Crystal, Symmetry, System, Functional, Remark, Result, lab value
TiCrSe2, "P-3m1, #164", -, PET-OMat-S (machine-learned potential), -, "single-crystal elastic constant C44 69.15 GPa; ν (Hill average) 0.235; speed of sound (longitudinal, polycrystalline) 4.725 km/s; transverse wave speed c_T in a polycrystalline solid 2.782 km/s; Debye temperature derived from elastic moduli 350.6 K", -
ordered InAl0.5Ga0.5O3, "R3, #146", applied [1-100]–[0001] shear of +0.75%, GLLB-SC, -, average electron effective mass 0.29 m0, -
KBe2BO3F2, "R32, #155", "+1.6% [11-20] uniaxial strain, lateral dimensions fixed", DFT-PBEsol, -, ΔE vs. the undeformed cell 1.744 meV per atom; longitudinal stress in uniaxial tension (+) or compression (−) 3.424 GPa, -
Si5C3Ge2, "I-4m2, #119", -1.5% isotropic strain within the (001) plane, DFT-r2SCAN, -, atomic volume 14 Å^3/atom, -
CoWP, "Pnma, #62", applied [001]–[100] shear of +3.6%, DFT-PBEsol, -, ΔE vs. the undeformed cell 6.788 meV per atom; shear stress τ 5.077 GPa, -
CoNi2Si6, "Immm, #71", -, optB86b-vdW, -, computed electronic band gap 0.0 eV, -
InGaCuO4, "R3m, #160", "ε_[11-20] = +1.5%, uniaxial", DFT-PBEsol, -, magnetic moment 0.1 μ_B/atom, -
Cd5Al3, "F222, #22", -, PET-OMat-S (machine-learned potential), -, lowest zone-centre optic mode frequency (negative when imaginary) 40.88 cm⁻¹, -
TiNbAlC, P-6m2, "+1.6% biaxial strain in the (0001) plane, other dimensions held", rev-vdW-DF2, -, "near-Fermi-level density of states (DOS, window half-width ≈ 0.2 eV) 0.367 states/eV per atom; ΔE vs. the undeformed cell 9.046 meV per atom; mean in-plane stress (negative in compression) 5.969 GPa", -
Bi2Te2S, "R-3m, #166", -0.8% isotropic strain within the (0001) plane, PBE+D3(BJ), -, atomic volume 30 Å^3/atom, unstrained Bi2Te2S (R-3m): volume = 32.29 Å³/atom (diffraction)
Y2Sc2InGa2N7, "Imm2, #44", +1% isotropic strain within the (010) plane, DFT-r2SCAN, -, largest In–ligand distance in the first coordination shell 2.414 Å; strain along the (010) plane normal -0.771 %, -
fluorite-type AuAl2, -, 12 GPa, MS2, -, "near-Fermi-level density of states (DOS, window half-width ≈ 0.2 eV) 0.283 states/eV per atom; Fermi-surface average of v_F 11.23 10⁵ m/s", -
Fe7Pt, Cmmm, -, DFT-PBE, -, atomic volume 12 Å^3/atom, -
ZrRuSi2, P4/mmm, -, DFT-PBE, -, E_f -0.4 eV per atom, -
Sb2Te3, "R-3m, #166", "biaxially strained by -1.5% in the (0001) plane, cell otherwise fixed", r2SCAN+rVV10, -, ΔE vs. the undeformed cell 4.879 meV per atom; mean in-plane stress (negative in compression) -1.572 GPa, -
LaLuTaNbO8, "P2, #3", -2% isotropic strain within the (010) plane, DFT-r2SCAN, -, a-axis length 5.075 Å; lattice parameter b 5.702 Å; cell length c 5.264 Å; calculated density 7.847 g/cm³; average nearest-neighbor distance 1.971 Å; smallest first-neighbour distance of niobium 1.858 Å, -
ferroelectric LiTaO3, R3c, -0.5% uniaxial strain along [11-20], DFT (LDA), doubtful, hole effective mass m_h* harmonically averaged over directions 2.190 m0, -
Fe2PtNi, "R3m, #160", -, EAM (force field), -, atomic volume 12 Å^3/atom, -
Pb3CdSSe3, "R3m, #160", +2% isotropic strain within the (0001) plane, DFT-PBE, -, atomic volume 28 Å^3/atom, -
TiSiO4, "R3m, #160", -, PBE+U, doubtful, average electron effective mass 3.62 m0, -
double perovskite Ba2ZnOsO6, -, -, rev-vdW-DF2, -, magnetic moment 0.2 μ_B/atom, -
CsO, "Immm, #71", 2 GPa, DFT (LDA), -, atomic volume 22 Å^3/atom, CsO (Immm) at ambient pressure: volume = 26.11 Å³/atom (diffraction)
InGa3O6, Cm, -, DFT-PBE, -, computed electronic band gap 1.8 eV, (In0.25Ga0.75)2O3 (alloy): band gap = 4.55 eV (PLD film)
NaCl, "Fm-3m, #225", lattice fixed to that of NaBr, PBE+D3, -, static ε_r 16, "unstrained NaCl (Fm-3m): static permittivity = 5.62 (293 K, at 2 MHz)"
orthorhombic perovskite BaTiO3, -, "+3% [010] uniaxial strain, lateral dimensions fixed", GW (G₀W₀@PBE), -, computed electronic band gap 4.0 eV, unstrained BaTiO3 (P4mm): band gap = 3.25 eV
MgMnTe2, "Cm, #8", -, DFT-PBEsol, -, average electron effective mass 1.58 m0, -
HfMoB4, "Pmmm, #47", -, MACE-MPA-0 (machine-learned potential), without LO-TO splitting, top zone-centre optical mode 820 cm⁻¹, -
CoBr2, -, "nanosheet, strained -1.5% along both in-plane axes", DFT-PBE, -, ionisation energy 5.5 eV, -
In6P5As, "P3m1, #156", -, PET-OMat-S (machine-learned potential), -, Hill shear modulus 30.03 GPa; modulus of elasticity (Hill average) 76.31 GPa; single-crystal elastic constant C11 97.91 GPa; single-crystal elastic constant C12 39.56 GPa; single-crystal elastic constant C13 27.19 GPa; single-crystal elastic constant C33 114.8 GPa, -
ordered Zr0.25Ti0.75O2, "P-4m2, #115", "biaxially strained by -3.6% in the (110) plane, cell otherwise fixed", GFN1-xTB (tight binding), doubtful, hole effective mass m_h* harmonically averaged over directions 1.200 m0, -
SnGeTe2, -, sheet, HSEsol, -, computed electronic band gap 1.2 eV, -
Sc5AlN6, "P31m, #157", -, DFT-r2SCAN, -, hole effective mass m_h* harmonically averaged over directions 0.405 m0, -